Gd2BiO2 (I4/mmm) was studied in PBEsol, where its electrical resistivity at 300 K equals 54.0 μΩ cm.

B2 ScIr (Pm-3m) was studied in PBEsol+SOC, where its electrical resistivity at 300 K equals 5.0 μΩ cm.

Within PBEsol, Fe₇Al₂ (P3̄m1, #164) is found to have an electrical resistivity at 300 K of 26.0 μΩ cm.

Within PBEsol, FeCo5Ga4 (P4/mmm) is found to have an electrical resistivity at 300 K of 13.0 μΩ cm.

Within PBEsol+SOC, HfGeS (P4/nmm, #129) is found to have an electrical resistivity at 300 K of 22.0 μΩ cm.

Within r²SCAN, RhGa₄Al (I4/mcm, #140) is found to have an electrical resistivity at 300 K of 57.0 μΩ cm.

ScRuGa3 (Pm-3m) was studied in r²SCAN, where its electrical resistivity at 300 K equals 29.0 μΩ cm.

Within r²SCAN, Ni₂AuSn₄ (R3̄m, #166) is found to have an electrical resistivity at 300 K of 9.9 μΩ cm.

Within r²SCAN, SmPtP (P6̄m2, #187) is found to have an electrical resistivity at 300 K of 36.0 μΩ cm.

YCoSi2 (Cmcm) was studied in r²SCAN, where its electrical resistivity at 300 K equals 24.0 μΩ cm.

B2 LaIn was studied in r²SCAN, where its electrical resistivity at 300 K equals 46.0 μΩ cm.

Within r²SCAN, LaIn₂Ge (P4mm, #99) is found to have an electrical resistivity at 300 K of 30.0 μΩ cm.

Within r²SCAN, Sc₄TiN₅ (I4/mmm, #139) is found to have an electrical resistivity at 300 K of 31.0 μΩ cm.

Within PBEsol, UAs (uranium monoarsenide) (R3̄m, #166) is found to have an electrical resistivity at 300 K of 22.0 μΩ cm. In experiments on UAs (NaCl type, Fm-3m), the resistivity is 238 μΩ cm (298 K).

Within PBEsol+SOC, WRu₃ (P6̄m2, #187) is found to have an electrical resistivity at 300 K of 17.0 μΩ cm.

FeB-type LaCu was studied in r²SCAN, where its electrical resistivity at 300 K equals 86.0 μΩ cm.

Within r²SCAN, monoclinic cobalt monogermanide is found to have an electrical resistivity at 300 K of 15.0 μΩ cm. In the lab, CoGe (P213) shows a resistivity of 120 μΩ cm (300 K).

ThAu2Al2 (P4/nmm) was studied in PBEsol+SOC, where its electrical resistivity at 300 K equals 27.0 μΩ cm.

bcc tantalum metal was studied in PBEsol+SOC, where its electrical resistivity at 300 K equals 13.0 μΩ cm. In experiments on Ta (Im-3m), the resistivity is 13.1 μΩ cm (bcc).

LaIrSi (P2₁3, #198) was studied in PBEsol+SOC, where its electrical resistivity at 300 K equals 89.0 μΩ cm.

Within PBEsol+SOC, La₄Sb₃ (I4̄3d, #220) is found to have an electrical resistivity at 300 K of 160.0 μΩ cm.

RhCu8 (I4/mmm) was studied in r²SCAN, where its electrical resistivity at 300 K equals 4.5 μΩ cm.

Sr3ZnIn (Cmcm) was studied in r²SCAN, where its electrical resistivity at 300 K equals 71.0 μΩ cm.

Co2Ni (P-3m1) was studied in PBEsol, where its electrical resistivity at 300 K equals 2.0 μΩ cm.